First-principles data

Within GFN1-xTB (tight binding), the Pt-Cu compound PtCu6 in R-3m (at 10 GPa) is found to have a volume per atom of 13.2 Å³/atom.
Hf2Ni2GeSi3 in Pm (-1% uniaxial strain along [100]) was studied in PBE, where its volume per atom equals 16.4 Å³/atom.
the Ag-Bi compound Ag3Bi in Pm-3m was studied in r2SCAN, where its volume per atom equals 20.4 Å³/atom.
Within MACE-MPA-0 (machine-learned potential), NbSe2F in Amm2 (at 4 GPa) is found to have a volume per atom of 25.3 Å³/atom.
LaLuAl2O6 (lanthanum lutetium aluminum oxide) in I-42m (+2% biaxial strain in the (001) plane) was studied in PBEsol, where its volume per atom equals 10.5 Å³/atom.
NbWSi4 (niobium tungsten silicide) in P21/m was studied in MACE-MPA-0 (machine-learned potential), where its volume per atom equals 14.0 Å³/atom.
Within SCAN, HZO in Pmn21 (at 20 GPa) is found to have a volume per atom of 11.5 Å³/atom.
W3MoSe8 (tungsten molybdenum selenide) in P-6m2 (+0.75% uniaxial strain along [1-100]) was studied in GFN1-xTB (tight binding), where its volume per atom equals 19.1 Å³/atom.
Within CHGNet 0.3.0 (machine-learned potential), alpha-tin in Fd-3m is found to have a volume per atom of 36.9 Å³/atom. In experiments on it, the volume is 34.19 Å³/atom (diffraction).
ScGa2AlO6 (scandium gallium aluminum oxide) in R3 (-1.5% biaxial strain in the (0001) plane) was studied in PBE, where its volume per atom equals 10.0 Å³/atom.
Within r2SCAN, Sc2YGa2N5 (scandium yttrium gallium nitride) in R3m is found to have a volume per atom of 11.3 Å³/atom.
Within PET-OMat-S (machine-learned potential), K2AgLuCl6 (potassium silver lutetium chloride) in Fm-3m is found to have a volume per atom of 29.7 Å³/atom.